First-principles data

compound & symmetry & case & functional & remark & result & measured \\
\hline
C$_6$H$_4$BrNO$_3$ & P2$_1$/c & - & r2SCAN+rVV10 & - & volume 11.6 A^3/atom & volume 12.58 Å³/atom (293 K, diffraction) \\
Mg$_3$Cd$_3$Se$_4$Te$_2$ & P3m1 & - & EV93 & - & electron effective mass m* 0.18 m_0 & - \\
Ge$_3$Si$_2$C & Cm & under biaxial strain of -2% in the (001) plane & r2SCAN meta-GGA & - & a 12.03 Å; b-axis length 3.555 Å; c-axis length 5.274 Å; density 4.638 g/cm3; ⟨d$_{NN}$⟩ 2.119 Å; minimum first-shell coordination distance d$_{min}$ of C 1.998 Å & - \\
PS$_2$ & P$\bar{3}$m1 & constrained to the AsS$_2$ lattice & HSE06+D3(BJ) & - & calculated bandgap 0.00 eV & - \\
C$_6$H$_2$B$_2$Cl$_2$O$_4$ & P$\bar{1}$ & at 2 GPa & HSE06+D3(BJ) & doubtful & hole conductivity effective mass (directional harmonic mean) 1.462 m_0 & - \\
hexagonal LiO & P63/mmc & +1.5% uniaxial strain along [1-100], other dimensions held & GLLB-SC & - & calculated lowest direct bandgap 4.708 eV & unstrained LiO (P63/mmc): optical gap 3.0 eV (powder, 295 K, UV/Vis diffuse reflectance) \\
MoMnIrGe & F$\bar{4}$3m & uniaxially strained by +2% along [001] & DFT-LDA & - & volume 13.4 A^3/atom & - \\
monoclinic HfTiCo2B6 & C2/m, monoclinic & pressurized to 2.5 GPa & HSE06 hybrid DFT & - & calculated bandgap 0.00 eV & - \\